compound	space group	system	theory	result	measured
rhombohedral ordered Na0.5Li0.5TaO3	#146	uniaxially strained by -4.5% along [11-20], zero transverse strain	DFT (PBE)	axial stress under uniaxial loading (tensile positive) -10.61 GPa	-
zinc-blende gallium phosphide	-	under biaxial strain of +2.4% in the (001) plane, other dimensions fixed	PBE+D3	calculated bandgap 1.1 eV	unstrained GaP (F-43m): band gap 2.26 eV (300 K)